As1 La4 P1 Sb2 (P2/m), -0.5% [001] uniaxial strain | HISS+SOC | computed electronic band gap 0.00 eV
Hf1 O7 Si2 V1 (C2), at 4.5 gigapascals | r2SCAN (remark: without LO-TO splitting) | ω_max(Γ) 1215 1/cm
C1 Ge3 Si4 (Amm2) | r2SCAN | electronic density of states near the Fermi level (within about 0.4 eV) 0.076 states/eV per atom
Br4 Cl2 Cs1 Rb5 (C2/m) | HSE12 | bulk modulus B0 13 GPa
Ge1 Ir2 Sb1 (Pmc21) | PET-OMAD-S (machine-learned potential) | ΔHf -0.24 eV atom⁻¹
Ba1 Cd1 O8 S2 (R-3), using the BaMgS2O8 cell parameters | DD-r²SCANH | computed electronic band gap 9.00 eV
Ni2ZnGe (P4/mmm) | r²SCAN+rVV10 | volume 11.7 Å³/atom
Cs1 Ir3 Rb2 S6 (Cm), (001) plane strained biaxially by -1% | HSE06 | min. optical phonon freq. at Γ (imag. as negative) 68.50 1/cm
Fe1 Nb1 V1 (Imma) | rMS-RPBEl | ΔHf -0.12 eV atom⁻¹
Cu3 Pd3 V2 (C222) | WC (remark: not the ground state) | net magnetic moment μ 0.26 μ_B/atom
CrP2 (P63/mmc) | SOGGA11 (remark: doubtful: the gap is so narrow that the bands may be inverted) | hole conductivity effective mass (directional harmonic mean) 0.729 m₀
Al1 Nb1 O6 Sr2 (Fm-3m), (110) plane strained biaxially by -0.5% | r2SCAN | volume 11.7 Å³/atom
Ge2 Pb1 Si8 Sn1 (P1) | r2SCAN | volume 22.9 Å³/atom
In2Ga5As6Sb (R3m) | PET-OMAD-S (machine-learned potential) | bulk modulus B0 57 GPa
Heusler Co2MnGa, -0.8% [110] uniaxial strain | r2SCAN | volume 11.4 Å³/atom
Hf1 V3 (Fm-3m) | PBEsol (remark: without LO-TO splitting) | ω_max(Γ) 230 1/cm
Ag1 I4 In1 Rb2 (P2/m) | PBEsol | θD from the mean sound velocity 106.8 K
monoclinic SiAs (C2/m), at 3 gigapascals | rVV10 (remark: without LO-TO splitting) | ω_max(Γ) 504 1/cm
D019 Ti3In | r2SCAN (remark: without LO-TO splitting) | ω_max(Γ) 270 1/cm
CGe5Si2 (P3m1) | SCAN | electronic density of states near the Fermi level (within about 0.2 eV) 0.071 states/eV per atom
O8 Pb1 Si1 Sn5 (Imm2) | PBEsol | computed electronic band gap 1.26 eV
K2 Mg2 O7 Si2 (P-31m) | r2SCAN | volume 11.3 Å³/atom
Ge1 Ni1 (P213) | PET-OMAD-S (machine-learned potential) | volume 12.6 Å³/atom [experiment: Ge1 Ni1 (Pnma): volume 13.40 Å³/atom (diffraction)]
Cd2 Ge1 S4 (I-42m) | PBEsol (remark: without LO-TO splitting) | ω_max(Γ) 376 1/cm
Al6 Cd1 W3 Zn2 (Fmmm) | PBEsol | min. optical phonon freq. at Γ (imag. as negative) 69.66 1/cm
Rb4Br3I (Cmmm) | r2SCAN | me* 0.38 m₀
Cu1 In3 Y1 (Fmm2) | r2SCAN | unit cell dimension a 6.164 angstrom | lattice parameter b 6.167 angstrom | c 11.89 angstrom | D_calc 7.301 g/cc | ⟨dNN⟩ 2.701 angstrom | mean interatomic distance between yttrium and its 16 nearest neighbouring atoms 3.505 angstrom
Au1 Si1 Sn2 Sr1 (I4mm) | r2SCAN | min. optical phonon freq. at Γ (imag. as negative) 64.44 1/cm
ordered Sc0.5Ga0.5N (P3m1), -4.5% [1-100] uniaxial strain | DD-r²SCANH | computed smallest direct gap 3.618 eV
Be1 Sb2 Sn1 (I-42d) | r2SCAN | C33 84.94 GPa | C44 41.69 GPa | Poisson's ratio νH in the Hill approximation 0.229 | longitudinal sound velocity vl (polycrystalline) 4.235 km/s | polycrystalline transverse sound velocity 2.513 km/s | θD from the mean sound velocity 272.0 K
Ag2 Ge1 Se1 Te2 (Cmc21), using the Ag2GeTe2S cell parameters | LDA (remark: doubtful: the gap is so narrow that the bands may be crossed or inverted) | computed electronic band gap 0.02 eV
SrRh2B2N (I4/mmm), at 10 GPa | r2SCAN | volume 12.0 Å³/atom